When Ga(Sn) in vacancy-ordered double perovskite cesium tin(IV) iodide (1 in 4) is calculated with DFT (PBEsol), the cell length a is 11.47 angstrom, the average distance from the dopant site to its 6 nearest neighbors is 2.781 angstrom and the volumetric strain based on volume per atom is -1.881 %.

When cubic Ni7Ag [Fm-3m] is calculated with DFT (r2SCAN), the density of states N(E) averaged over approximately EF ± 0.4 eV is 1.192 states/eV per atom, the DOS spin polarization near EF is -75.96 % and the highest spin magnetic moment among all atomic sites is 0.807 Bohr magnetons.

We ran DFT (PBEsol) on B2 MnPd [Pm-3m] (remark: not the ground state) and found that its volume is 14.5 A^3/atom. Experimentally, MnPd (Pm-3m) has a volume of 15.63 Å³/atom (diffraction).

We ran SevenNet-0 (machine-learned potential) on monoclinic KMnS2 [C2/c] (remark: without LO-TO splitting) and found that its top zone-centre optical mode is 442 cm-1.

We ran DFT (PBE) on neutral Br(I) in a sheet of Y2C2IBr (24-atom cell, from the pure elements) and found that its formation enthalpy is -0.66 eV.

We ran DFT (PBE) on a thin film exposing the (010) face of titanium monosilicide (about 7 Å thick, with Cu for the outermost Si) and found that its workfunction is 4.00 eV.

We ran PBE+D3 on trigonal InGaAlP3 [P3m1] and found that its calculated widest band gap in the vicinity of the Fermi level is 0.916 eV and its calculated E_LUMO − E_HOMO is 0.916 eV.

We ran AM05 on Sn(Sb) (next to 4 Ga) in orthorhombic Ga3Al3P4Sb2 [Pmm2] (1 in 4) (remark: doubtful: it includes the strain energy of another functional's geometry) and found that its substitution energy is 0.71 eV.

When tetragonal SrMgSe2 [P4/mmm] is calculated with DFT (PBEsol) (remark: doubtful), the average electronic part of the relative permittivity is 6.810 and the directionally averaged long-wavelength refractive index is 2.610.

When rhombohedral gallium(II) sulfide [R-3m] is calculated with PBE+D3(BJ), the volume is 21.8 A^3/atom. In experiments on GaS (P63/mmc), the volume is 21.57 Å³/atom (diffraction).

When Mg substituting for In (next to 3 P and 1 Sb) in In4P2AsSb [R3m] (1 in 16) is calculated with DFT-LDA (remark: doubtful), the total magnetization of the cell is 0.000 Bohr magnetons and the highest spin magnetic moment among all atomic sites is 0.000 Bohr magnetons.

When the (11-20) surface of hexagonal Na3I2Br [P-6m2] (4.3 Å film) is calculated with hybrid DFT (HSE06), the calculated band gap Eg is 5.07 eV.

When the (11-20) surface of trigonal MnFe2Co [P3m1] (4.9 Å film) is calculated with DFT (PBEsol) (remark: doubtful: the cells may differ in a second way, such as a distortion that only some of them made, so their differences needn't come from the stated change), the density of states N(E) averaged over approximately EF ± 0.2 eV is 2.008 states/eV per atom.

We ran PBE0@PBE on a two-dimensional (2D) nanosheet of orthorhombic WMoSTe3 [Pmc21] (1 layer) (remark: doubtful) and found that its conduction band minimum below the vacuum level is 2.91 eV.

We ran PBE+D3(BJ) on a two-dimensional (2D) nanosheet of 3R-niobium disulfide (4 layers) and found that its cleavage energy is 0.59 J m-2.

When trigonal TlAlPSb [P3m1] is calculated with DFT (PBEsol), the volume is 27.5 A^3/atom.